First-principles data

| Formula | Space group | System | Theory | Remark | Result | measured |
|---|---|---|---|---|---|---|
| hcp Ni | P63/mmc, hexagonal | - | r²SCAN+rVV10 | - | Poisson's ratio (Voigt–Reuss–Hill average) 0.314; aggregate compressional wave velocity VP 6.073 km s⁻¹; transverse elastic wave velocity in the polycrystal 3.161 km s⁻¹; elastic-constant Debye temperature TD 481.6 K | Ni (Fm-3m): longitudinal speed of sound = 5480 m/s, transverse speed of sound = 3 km/s (approximate), Debye temperature = 440 K (calorimetric, fit at T near theta/2); Ni (fcc, Fm-3m): Poisson's ratio = 0.32 (polycrystal) |
| tetragonal YSi2TaO8 | I-4m2, tetragonal | +2% axial strain in the [100] direction | GGA-PBEsol | - | calculated minimum direct band gap 3.363 eV | - |
| hexagonal-diamond Ge | P63/mmc, hexagonal | +3.6% equibiaxial strain in (0001) | rev-vdW-DF2 | - | lowest ω_opt(Γ) (< 0 if imaginary) 46.26 cm^-1 | - |
| TaNbMo2 | P2/m | +1.2% uniaxial strain along [100] | GGA-PBEsol | - | mean atomic volume 16.4 A^3/atom | - |
| monoclinic Mn2TiMoO7 | Cm, monoclinic | using the Mn2GeMoO7 cell parameters | PBE+U | - | magnetic moment per atom 0.91 Bohr magnetons per atom | - |
| rhombohedral K4CdP2 | R-3m, rhombohedral | - | GGA-PBEsol | - | mean atomic volume 35.1 A^3/atom | - |
| trigonal InAl5As6 | P3m1, trigonal | +1.2% shear, axes [1-100] and [11-20] | AM05 | - | calculated Eg 1.04 eV | - |
| Rb2Fe3GeF12 | C2/m | - | PBE+U | - | magnetic moment per atom 0.22 Bohr magnetons per atom | - |
| trigonal InGaAl2N4 | P3m1, trigonal | -1% equibiaxial strain in (0001) | GGA-PBE | - | me* 0.20 m_e | - |
| rock-salt CsBr | - | - | WC | without LO-TO splitting | maximum zone-center phonon frequency (no LO-TO splitting) 70 cm^-1 | CsBr (Pm-3m): highest zone-centre phonon = 76.39 cm⁻¹ (measured phonon dispersion) |
| trigonal Al3AsSb2 | P3m1, trigonal | +3% shear, axes [0001] and [1-100] | GGA-PBEsol | - | mean nearest-neighbour distance 2.558 Å; smallest first-neighbour distance of arsenic 2.468 Å; d_max from As to its first coordination shell 2.560 Å | - |
| triclinic Ag2MgHgAs2S6 | P1, triclinic | +1.5% axial strain in the [100] direction | GGA-PBEsol | - | mean atomic volume 21.0 A^3/atom | - |
| hcp Cd | P63/mmc, hexagonal | - | DFT-LDA | - | electronic density of states near the Fermi level (within about 0.2 eV) 0.203 states/eV per atom; Fermi velocity averaged over the Fermi surface 14.85 10⁵ m/s | - |
| SnPbZr2O6 | Pmm2 | - | GGA-PBE | - | mean atomic volume 14.9 A^3/atom | - |
| monoclinic Zn2Hg2Se3Te | Pm, monoclinic | +2.4% strain along the [100] axis, no transverse cell relaxation | GGA-PBEsol | - | mean nearest-neighbour distance 2.566 Å; smallest first-neighbour distance of tellurium 2.648 Å; d_max from Te to its first coordination shell 2.771 Å | - |
| monoclinic WCr3O8 | Pm, monoclinic | -0.5% equibiaxial strain in (001) | GGA-PBE | doubtful: the k-mesh, or the interpolation on it, may be too coarse | magnetic moment per atom 0.62 Bohr magnetons per atom | - |